Simulation summary

PBEsol gives Mn2Fe3Al4 (P-3m1) a second-order elastic constant C12 of 105.8 GPa, a second-order elastic constant C13 of 58.22 GPa, a second-order elastic constant C33 of 383.9 GPa, a second-order elastic constant C44 of 56.48 GPa, a VRH Poisson's ratio of 0.308 and a speed of sound (longitudinal, polycrystalline) of 6.522 km/s. r2SCAN predicts that CoGaNi2 (P4/mmm, no. 123) has a second-order elastic constant C12 of 150.6 GPa, a second-order elastic constant C13 of 163.4 GPa, a second-order elastic constant C33 of 261.4 GPa, a second-order elastic constant C44 of 124.0 GPa, a maximum site-projected spin moment of 1.791 μB and a local orbital moment on the most magnetic species of 0.075 μB. Experimentally, FeNi3 (phase not stated) has an ordered moment of 2.97 μB (for Fe, ordered alloy, order about 0.9 assumed, neutron diffraction). PBEsol gives FeNi3 (I4/mmm, no. 139) a second-order elastic constant C12 of 183.0 GPa, a second-order elastic constant C13 of 180.2 GPa, a second-order elastic constant C33 of 312.3 GPa, a second-order elastic constant C44 of 147.9 GPa, a maximum site-projected spin moment of 2.781 μB and a VRH Poisson's ratio of 0.294. PBEsol predicts that LuNiPt2 (P4/mmm, no. 123) has a second-order elastic constant C12 of 149.0 GPa, a second-order elastic constant C13 of 149.0 GPa, a second-order elastic constant C33 of 280.2 GPa, a second-order elastic constant C44 of 103.5 GPa, a maximum site-projected spin moment of 0.322 μB and a VRH Poisson's ratio of 0.301. PBEsol predicts that AlCoIrTi (F-43m, no. 216) has a second-order elastic constant C12 of 177.1 GPa, a second-order elastic constant C44 of 128.4 GPa, a maximum site-projected spin moment of 0.918 μB, a VRH Poisson's ratio of 0.308, a speed of sound (longitudinal, polycrystalline) of 5.824 km/s and a polycrystalline transverse sound velocity of 3.070 km/s. PBEsol predicts that FeMnVZn (F-43m, no. 216) (remark: doubtful) has a second-order elastic constant C12 of 173.9 GPa, a second-order elastic constant C44 of 123.7 GPa, a maximum site-projected spin moment of 1.713 μB, a VRH Poisson's ratio of 0.325, a speed of sound (longitudinal, polycrystalline) of 6.145 km/s and a polycrystalline transverse sound velocity of 3.127 km/s. r2SCAN predicts that MgMnRh2 (Fm-3m, no. 225) (on the lattice of MgTaRh2) has a second-order elastic constant C12 of 84.51 GPa, a second-order elastic constant C44 of 75.68 GPa, a maximum site-projected spin moment of 3.988 μB, a VRH Poisson's ratio of 0.280, a speed of sound (longitudinal, polycrystalline) of 4.843 km/s and a polycrystalline transverse sound velocity of 2.676 km/s. BEEF-vdW gives AlCo2Ge (Fm-3m, no. 225) a second-order elastic constant C12 of 128.0 GPa, a second-order elastic constant C44 of 93.85 GPa, a maximum site-projected spin moment of 0.657 μB, a VRH Poisson's ratio of 0.298, a speed of sound (longitudinal, polycrystalline) of 6.006 km/s and a polycrystalline transverse sound velocity of 3.224 km/s. PBEsol predicts that FeV2 (I4/mmm, no. 139) (on the lattice of V2Ru) has a second-order elastic constant C12 of 114.5 GPa, a second-order elastic constant C13 of 77.01 GPa, a second-order elastic constant C33 of 250.3 GPa, a second-order elastic constant C44 of 71.96 GPa, a maximum site-projected spin moment of 0.958 μB and a VRH Poisson's ratio of 0.289. PBEsol predicts that MnNiPd2 (P4/mmm, no. 123) (remark: not the ground state) has a second-order elastic constant C12 of 89.66 GPa, a second-order elastic constant C13 of 163.9 GPa, a second-order elastic constant C33 of 210.3 GPa, a second-order elastic constant C44 of 99.34 GPa, a maximum site-projected spin moment of 3.736 μB and a local orbital moment on the most magnetic species of 0.013 μB. LDA predicts that Al2InMn (I4/mmm, no. 139) has a second-order elastic constant C12 of 118.9 GPa, a second-order elastic constant C13 of 58.82 GPa, a second-order elastic constant C33 of 200.3 GPa, a second-order elastic constant C44 of 37.87 GPa, a maximum site-projected spin moment of 1.917 μB and a magneto-crystalline anisotropy energy per atom (positive values indicate an easy axis) of 0.091 meV atom⁻¹. In the lab, Co2FeSi (Fm-3m) shows an ordered moment of 2.6 μB (L2_1 full Heusler, for Fe, 300 K, XMCD at L2). BEEF-vdW predicts that Co2FeSi (Fm-3m) has a second-order elastic constant C12 of 162.4 GPa, a second-order elastic constant C44 of 132.4 GPa, a maximum site-projected spin moment of 2.819 μB, a VRH Poisson's ratio of 0.300, a speed of sound (longitudinal, polycrystalline) of 6.519 km/s and a polycrystalline transverse sound velocity of 3.486 km/s. r2SCAN gives AlFePb (I4mm, no. 107) (remark: doubtful: two programs disagree under PBEsol) a second-order elastic constant C12 of 69.20 GPa, a second-order elastic constant C13 of 37.25 GPa, a second-order elastic constant C33 of 65.79 GPa, a second-order elastic constant C44 of 6.63 GPa, a maximum site-projected spin moment of 2.639 μB and a VRH Poisson's ratio of 0.383. PBEsol gives MnCu2Ga (Fm-3m) (started as Fm-3m) a second-order elastic constant C12 of 137.3 GPa, a second-order elastic constant C44 of 103.3 GPa, a maximum site-projected spin moment of 3.421 μB and a VRH Poisson's ratio of 0.384. PBEsol predicts that TiFe2Ga (P4/mmm) has a second-order elastic constant C12 of 126.6 GPa, a second-order elastic constant C13 of 159.0 GPa, a second-order elastic constant C33 of 267.5 GPa, a second-order elastic constant C44 of 117.6 GPa, a maximum site-projected spin moment of 0.492 μB and a magneto-crystalline anisotropy energy per atom (positive values indicate an easy axis) of 0.008 meV atom⁻¹. PBEsol predicts that CoGaRuV (P4mm, no. 99) has a second-order elastic constant C12 of 220.1 GPa, a second-order elastic constant C13 of 136.5 GPa, a second-order elastic constant C33 of 229.7 GPa, a second-order elastic constant C44 of 102.9 GPa, a maximum site-projected spin moment of 0.629 μB and a VRH Poisson's ratio of 0.321. As measured, OSr (Fm-3m) has a C12 of 45 GPa, a Poisson's ratio of 0.212 (rock salt, single crystal, 300 K, Hill average from single-crystal constants, ultrasonic pulse) and a longitudinal speed of sound of 5.771 km/s (rock salt, single crystal, 298 K, Hill average from single-crystal constants, ultrasonic pulse). PBEsol predicts that rock-salt OSr (Fm-3m, no. 225) (remark: doubtful) has a second-order elastic constant C12 of 47.96 GPa, a VRH Poisson's ratio of 0.238 and a speed of sound (longitudinal, polycrystalline) of 5.835 km/s. PBEsol gives Fe2In (P-3m1, no. 164) (on the lattice of Fe2Al) a second-order elastic constant C12 of 246.0 GPa, a second-order elastic constant C13 of 201.5 GPa, a second-order elastic constant C33 of 559.8 GPa, a second-order elastic constant C44 of 93.26 GPa, a maximum site-projected spin moment of 2.150 μB and a VRH Poisson's ratio of 0.373. r2SCAN gives CMn2 (P-3m1, no. 164) a second-order elastic constant C12 of -8.65 GPa, a second-order elastic constant C13 of 44.74 GPa, a second-order elastic constant C33 of 328.6 GPa, a second-order elastic constant C44 of 50.32 GPa, a maximum site-projected spin moment of 2.645 μB and a VRH Poisson's ratio of 0.202. r2SCAN gives CoMgMnPt (F-43m, no. 216) (on the lattice of MgMnRhPt) a second-order elastic constant C12 of 74.74 GPa, a second-order elastic constant C44 of 78.00 GPa, a maximum site-projected spin moment of 3.861 μB, a VRH Poisson's ratio of 0.271, a speed of sound (longitudinal, polycrystalline) of 4.088 km/s and a polycrystalline transverse sound velocity of 2.292 km/s. GAM predicts that CrIr (P4/mmm, no. 123) (on the lattice of VIr) has a second-order elastic constant C12 of -111.1 GPa, a second-order elastic constant C13 of 113.5 GPa, a second-order elastic constant C33 of 295.7 GPa, a second-order elastic constant C44 of 185.0 GPa, a maximum site-projected spin moment of 2.395 μB and a VRH Poisson's ratio of 0.116. rVV10 gives Zr4Ta4TeSe3 (I4mm) (remark: doubtful) a second-order elastic constant C12 of 24.62 GPa. PBEsol predicts that Co3Ti (Pm-3m, no. 221) (on the lattice of ZrCo3) has a second-order elastic constant C12 of 100.4 GPa, a second-order elastic constant C44 of 93.35 GPa, a maximum site-projected spin moment of 1.123 μB, a VRH Poisson's ratio of 0.276, a speed of sound (longitudinal, polycrystalline) of 5.420 km/s and a polycrystalline transverse sound velocity of 3.017 km/s. In experiments on Co2GaMn (L21, Fm-3m), the ordered moment is 3 μB (for Mn). PBEsol predicts that Co2GaMn (P4/mmm, no. 123) (started as P4/mmm (form 2)) has a second-order elastic constant C12 of 88.22 GPa, a second-order elastic constant C13 of 183.3 GPa, a second-order elastic constant C33 of 280.3 GPa, a second-order elastic constant C44 of 155.3 GPa, a maximum site-projected spin moment of 2.788 μB and a relative energy E_rel vs. the P4/mmm (form 1) polymorph of -23.11 meV atom⁻¹. PBEsol predicts that Ag3Mn (Pm-3m, no. 221) (remark: not the ground state) has a second-order elastic constant C12 of 102.8 GPa, a second-order elastic constant C44 of 52.17 GPa, a maximum site-projected spin moment of 4.034 μB, a VRH Poisson's ratio of 0.374, a speed of sound (longitudinal, polycrystalline) of 3.988 km/s and a polycrystalline transverse sound velocity of 1.790 km/s. PBEsol gives FeNiSn (F-43m, no. 216) a second-order elastic constant C12 of 102.5 GPa, a second-order elastic constant C44 of 42.36 GPa, a maximum site-projected spin moment of 2.903 μB, a VRH Poisson's ratio of 0.355, a speed of sound (longitudinal, polycrystalline) of 4.765 km/s and a polycrystalline transverse sound velocity of 2.257 km/s. Measurements on BiU (Fm-3m) find an ordered moment of 3 μB (for U, neutron diffraction). PBEsol predicts that BiU (Pm-3m, no. 221) has a second-order elastic constant C12 of 69.19 GPa, a second-order elastic constant C44 of 28.41 GPa, a maximum site-projected spin moment of 2.456 μB, a VRH Poisson's ratio of 0.361, a speed of sound (longitudinal, polycrystalline) of 2.908 km/s and a polycrystalline transverse sound velocity of 1.356 km/s. optPBE-vdW gives MnGa2 (P4/mmm) a second-order elastic constant C12 of -2.68 GPa, a second-order elastic constant C13 of 47.63 GPa, a second-order elastic constant C33 of 264.2 GPa, a second-order elastic constant C44 of 59.49 GPa, a maximum site-projected spin moment of 1.627 μB and a VRH Poisson's ratio of 0.233. r2SCAN gives GdSiZn (P-6m2, no. 187) a second-order elastic constant C12 of 55.89 GPa, a second-order elastic constant C13 of 40.14 GPa, a second-order elastic constant C33 of 135.8 GPa, a second-order elastic constant C44 of 66.94 GPa, a maximum site-projected spin moment of 7.176 μB and a VRH Poisson's ratio of 0.192. PBEsol gives CoCuIrTi (F-43m, no. 216) a second-order elastic constant C12 of 216.3 GPa, a second-order elastic constant C44 of 115.5 GPa, a maximum site-projected spin moment of 0.458 μB and a VRH Poisson's ratio of 0.400. PBEsol gives Ir2MnMo (P4/mmm, no. 123) a second-order elastic constant C12 of 222.5 GPa, a second-order elastic constant C13 of 222.6 GPa, a second-order elastic constant C33 of 535.8 GPa, a second-order elastic constant C44 of 237.5 GPa, a maximum site-projected spin moment of 1.745 μB and a VRH Poisson's ratio of 0.240. r2SCAN gives Cu3Fe (I4/mmm, no. 139) a second-order elastic constant C12 of 144.4 GPa, a second-order elastic constant C13 of 139.1 GPa, a second-order elastic constant C33 of 176.9 GPa, a second-order elastic constant C44 of 90.04 GPa, a maximum site-projected spin moment of 3.133 μB and a VRH Poisson's ratio of 0.352.